crystal  space group  theory  result  measured
Ni6MnO8  Cmmm  r2SCAN+U  volume 9.6 Å³/atom  Ni6MnO8 (Fm-3m): volume = 9.60 Å³/atom (diffraction)
MnCoCuGe2  Pmma  r2SCAN  density 7.94 g/cm³; energy above competing phases 60 meV/atom; cohesive energy 4.01 eV/atom; states at Fermi level 0.39 per eV per atom  -